Calculated properties

Q: What does DFT-HSE06 give for Li2 Na1 Rh3 S6 (space group R-3, No. 148)?
A: The lattice parameter along the a axis is 6.159 Å, the length of lattice vector c is 17.98 Å, the crystal density is 4.537 g/cm3 and the avg. NN distance r_NN is 2.455 Å.

Q: What does DFT-HSE06 give for Hg2 Se1 Sn2 Te3 (space group R-3m, No. 166) (on the lattice of Pb2Hg2SeTe3)?
A: The computed energy gap is 0.0 eV.

Task: estimate the r2SCAN+D3(BJ) result for BaCu2Bi4 (space group Cmmm) (-1.6% biaxial strain in the (010) plane).
Answer: volume 27 Å^3/atom

Task: estimate the PET-MAD-S 1.6 (machine-learned potential) result for Hg2 Sb1 Zr1 (space group I-4m2, No. 119) (-0.8% biaxial strain in the (001) plane).
Answer: volume 22 Å^3/atom

Q: What does HSEsol give for Ba1 Mn2 Nd1 O5 (space group P4/mmm, No. 123)?
A: The total magnetic moment per atom is 1.3 μB per atom.

As measured, Ga1 Mg2 (P-62c) has a volume of 20.15 Å³/atom (diffraction).
Q: What does PET-OMat-S (machine-learned potential) give for Ga1 Mg2 (space group P-62c, No. 190) (remark: doubtful)?
A: The volume is 20 Å^3/atom.

Task: estimate the HISS result for Co8 In3 Mn4 Zn1 (space group Pm-3m, No. 221) (+1% biaxial strain in the (110) plane).
Answer: total magnetic moment per atom 1.9 μB per atom

Q: What does HSE06+D3 give for C2 N2 Zn1 (space group I-42d, No. 122)?
A: The computed energy gap is 7.3 eV.

Task: estimate the HSEsol result for NbMo3Co3 (space group P-6m2).
Answer: computed energy gap 0.0 eV

Task: estimate the r2SCAN+D3(BJ) result for Ga8TeSe4S3 (space group P3m1) (-1.6% biaxial strain in the (0001) plane).
Answer: volume 23 Å^3/atom

Task: estimate the DFT-PBEsol result for C1 Fe3 Li1 (space group Pm-3m, No. 221).
Answer: lowest ω_opt(Γ) (< 0 if imaginary) 88.43 cm-1

Q: What does DFT-r2SCAN give for barium cuprate (BaCuO2) (space group Cmmm, No. 65) (+1.6% uniaxial strain along [010], other dimensions held)?
A: The E(ε) − E(0) is 3.033 meV per atom and the stress along the uniaxial loading direction (positive for tension) is 3.905 GPa.

Task: estimate the HISS result for C4 Nb2 W1 Zr1 (space group C2/m, No. 12).
Answer: N(E) within ~0.2 eV of E_F 0.293 states/eV per atom

Q: What does DFT-r2SCAN give for Ca1 La2 O4 (space group Fd-3m, No. 227)?
A: The ΔH_f is -3.5 eV atom⁻¹.

Q: What does AM05 give for Ba2CuNi3P8 (space group P-4m2) (-3.6% uniaxial strain along [110])?
A: The N(E) within ~0.4 eV of E_F is 0.324 states/eV per atom.

Q: What does PET-OMat-S (machine-learned potential) give for Sc2PdPt (space group P4/mmm)?
A: The shear modulus (VRH average) is 38.60 GPa, the E_Hill is 104.7 GPa, the elastic stiffness coefficient c11 is 158.6 GPa, the elastic stiffness coefficient c12 is 104.3 GPa, the elastic stiffness coefficient c13 is 103.1 GPa and the elastic stiffness coefficient c33 is 155.2 GPa.

Q: What does PET-MAD-S 1.6+D3(BJ) (machine-learned potential) give for Br4 Cs1 Cu2 Tl1 (space group I222, No. 23)?
A: The lowest ω_opt(Γ) (< 0 if imaginary) is 21.14 cm-1.

Task: estimate the DFT-HSE06 result for PbZrO3 (space group Amm2) (+3% shear strain between [100] and [010]).
Answer: avg. NN distance r_NN 2.090 Å, minimum distance from Pb to its nearest neighbors 2.331 Å and d_max from Pb to its first coordination shell 2.668 Å

Task: estimate the MACE-MPA-0 (machine-learned potential) result for As1 Ba4 O6 (space group R-3c, No. 167).
Answer: shear modulus (VRH average) 34.09 GPa, E_Hill 86.69 GPa, elastic stiffness coefficient c11 103.6 GPa, elastic stiffness coefficient c12 43.05 GPa, elastic stiffness coefficient c13 30.32 GPa and elastic stiffness coefficient c33 160.2 GPa

Q: What does r2SCAN+rVV10 give for Fr2NiH4 (space group I4/mmm) (at 3 GPa)?
A: The electron effective mass is 0.43 m0.

Task: estimate the r2SCAN+D3(BJ) result for Ag1 O5 Te2 (space group C2/c, No. 15).
Answer: d_max from O to its first coordination shell 2.160 Å

Q: What does GFN1-xTB (tight binding) give for Al5 As1 Ga1 P5 (space group Pmm2, No. 25) (+6.75% shear strain between [001] and [010])?
A: The E(ε) − E(0) is 14.43 meV per atom and the shear stress σ_s is 3.194 GPa.

Task: estimate the r2SCAN-L result for Co1 Cr1 Ga1 Ru1 (space group F-43m, No. 216).
Answer: total magnetic moment per atom 0.5 μB per atom

Q: What does HISS give for C6H4F8N2O6 (space group P-1) (at 0.5 GPa)?
A: The computed direct band gap is 7.348 eV.